DFT results

According to PBE, NaLiCu2Hf4Se10 (Amm2) has an atomic volume of 24.3 Å3/atom.
According to MACE-MPA-0 (machine-learned potential), ScAlGa2O6 (R3) has an atomic volume of 10.1 Å3/atom.
According to PBE, vacancy-ordered double perovskite Cs2PbCl6 has an atomic volume of 35.0 Å3/atom. Measurements on it find a volume of 31.39 Å³/atom (diffraction).
According to PET-OMAD-S (machine-learned potential), NbV (Pm-3m, no. 221) has an atomic volume of 15.3 Å3/atom.
At the LDA level, SnPbPBr (P2/m) shows an atomic volume of 26.8 Å3/atom.
According to MACE-MPA-0 (machine-learned potential), NbC (P63/mmc, no. 194) has an atomic volume of 11.3 Å3/atom. As measured, NbC (Fm-3m) has a volume of 11.16 Å³/atom (diffraction).
According to r2SCAN, HfZrTi2O8 (I-4, no. 82) has an atomic volume of 10.7 Å3/atom.
At the PBEsol level, ordered Sn0.1Si0.9 (Cm, no. 8) shows an atomic volume of 21.3 Å3/atom.